Simulation summary

1. TaNbMo2 (Pmmm), -1% biaxial strain in the (010) plane: r2SCAN a-axis length 3.184 Å, cell length b 4.517 Å, lattice parameter c 4.593 Å, mass density 11.71 g cm⁻³, average distance from each atom to its closest neighbor 2.763 Å, minimum first-shell coordination distance d$_{min}$ of Nb 2.763 Å
2. HfV3C3Si (R3m): MACE-MPA-0 (machine-learned potential) bulk modulus 199 GPa
3. RuP (Immm): HSE06 V/N 13.3 Å3/atom
4. ZnHg$_5$Se$_5$Te (Pmm2, No. 25): SevenNet-l3i5 (machine-learned potential) arithmetic mean of the Voigt and Reuss shear moduli 13.39 GPa, E$_{VRH}$ 36.37 GPa, Poisson's ratio ν$_H$ in the Hill approximation 0.359, aggregate compressional wave velocity V$_P$ 2.905 km s⁻¹, polycrystalline transverse sound velocity 1.364 km s⁻¹, Debye temperature from elastic constants 146.2 K
5. CoZr$_2$As$_2$ (P6$_3$/mmc, No. 194): PBEsol E$_{form}$ -1.02 eV/atom
6. Ga$_3$PdSr$_2$ (P6$_3$/mmc, No. 194): PBEsol+DMFT largest lasting magnetic moment of any d shell in the paramagnetic regime 0.005 μB, maximum equal-time d-shell moment 0.693 μB, quasiparticle mass enhancement 1.003
7. C$_2$H$_4$N$_2$O$_2$ (P2$_1$/c, No. 14): CHGNet 0.3.0+D3(BJ) (machine-learned potential) V/N 9.1 Å3/atom [measured: volume = 9.30 Å³/atom (diffraction)]
8. InRh$_2$Fe (P4/mmm, No. 123): PBEsol N(E) within ~0.2 eV of E$_F$ 0.856 states/eV per atom, ⟨v$_F$⟩ 2.239 10⁵ m/s, degree of spin polarisation around E$_F$ -71.36 %, arithmetic mean of the Voigt and Reuss shear moduli 44.95 GPa, E$_{VRH}$ 125.3 GPa, elastic stiffness c11 216.0 GPa
9. Au$_5$Si (Amm2, No. 38): r2SCAN mass density 16.24 g cm⁻³, average distance from each atom to its closest neighbor 2.767 Å, a-axis length 4.883 Å, cell length b 2.921 Å, lattice parameter c 14.52 Å, average Au-site bond length (12 nearest neighbors) 2.910 Å
10. Na$_2$HI (P4/mmm, No. 123): SCAN strong optical absorption onset E$_{onset}$ at 10 μm⁻¹ 4.003 eV, 589 nm reflectivity 8.943 %, RI at 589 nm 1.853, imaginary part of the refractive index at 589 nm 0.000, RI at 193 nm 1.833, imaginary part of the refractive index at 193 nm 0.678
11. Al$_3$Ga$_4$NAs$_6$ (R3m, No. 160): PBEsol E$_{form}$ -0.29 eV/atom
12. Mg$_8$SSe$_7$ (P3m1, No. 156), -1.5% isotropic strain within the (0001) plane: vdW-DF-C09 calculated band gap 2.83 eV
13. Al$_2$Fe$_3$Ti (P4/mmm, No. 123), -3.6% isotropic strain within the (001) plane: PBEsol+SOC N(E) within ~0.2 eV of E$_F$ 0.930 states/eV per atom, maximum local spin moment 0.923 μB, largest magnitude of the atomic orbital moment μ$_L$ 0.047 μB
14. Al$_6$Ni$_4$CoIr (I4mm, No. 107): optB88-vdW V/N 12.3 Å3/atom
15. Cu$_2$BaSe$_2$ (Pnma, No. 62), ε$_{biax}$ = +2.4% in the (001) plane, all other strains zero: r2SCAN m$_h$* (harmonic average over directions) 0.435 m0, average in-plane normal stress (+ tensile, − compressive) 3.062 GPa
16. Ca2Co2CuO5 (Amm2), +1% biaxial strain in the (001) plane: r2SCAN maximum local spin moment 2.329 μB, strain energy E$_s$ 1.360 meV/atom, average in-plane normal stress (+ tensile, − compressive) 2.084 GPa
17. InScS$_2$ (R3m, No. 160): PBEsol E$_{form}$ -1.33 eV/atom
18. Sn$_2$InAu$_4$Sb (Pmm2, No. 25): r2SCAN E$_{form}$ -0.09 eV/atom
19. AsAl$_3$N$_3$Sb (Cm, No. 8): HISS V/N 18.9 Å3/atom
20. GaAuZr (P6$_3$/mmc, No. 194): optB88-vdW N(E) within ~0.2 eV of E$_F$ 0.744 states/eV per atom
21. Ta$_3$VC$_3$Si (R3m, No. 160): PBEsol calculated band gap 0.00 eV
22. Pt$_2$La$_8$Se$_2$TeS$_3$ (C2/m, No. 12), -0.75% isotropic strain within the (100) plane: MVS N(E) within ~0.4 eV of E$_F$ 0.618 states/eV per atom
23. PdPtFe$_5$Mn (Amm2, No. 38): GAM (remark: doubtful: it relaxed to a cell whose proportions differ from the given one's by over 8%) N(E) within ~0.2 eV of E$_F$ 0.777 states/eV per atom, degree of spin polarisation around E$_F$ -60.62 %, maximum local spin moment 3.827 μB
24. Al$_5$ZnHf$_6$ (Cmmm, No. 65): BEEF-vdW N(E) within ~0.4 eV of E$_F$ 0.743 states/eV per atom
25. CrInCs$_2$Br$_6$ (Fm-3m, No. 225): PET-OMat-S (machine-learned potential) (remark: not the ground state) E$_{form}$ -1.35 eV/atom
26. AlSiO3 (P-31m): r2SCAN m$_h$* (harmonic average over directions) 0.861 m0
27. PtKH$_3$ (P6$_3$/mmc, No. 194): r2SCAN calculated band gap 0.00 eV
28. MoBaS$_4$ (I4$_1$/a, No. 88): HSE06 V/N 28.6 Å3/atom
29. CuSO$_4$ (I-4, No. 82): r²SCAN+SOC maximum local spin moment 0.698 μB, largest magnitude of the atomic orbital moment μ$_L$ 0.090 μB [measured: CuSO4 (Pnma): ordered moment = 1 μB (powder, for Cu, neutron diffraction)]
30. Pt$_3$GeS$_4$ (Pmm2, No. 25), same cell size and shape as Ni$_3$GeS$_4$: HSE06 N(E) within ~0.2 eV of E$_F$ 0.320 states/eV per atom
31. Pb4Se3Te, sheet: HSE06 calculated minimum direct band gap 1.609 eV
32. Cu$_3$RuMg$_4$ (P4/mmm, No. 123): r2SCAN elastic stiffness c33 127.7 GPa, elastic stiffness c44 72.31 GPa, Poisson's ratio ν$_H$ in the Hill approximation 0.291, aggregate compressional wave velocity V$_P$ 5.221 km s⁻¹, polycrystalline transverse sound velocity 2.836 km s⁻¹, Debye temperature from elastic constants 381.9 K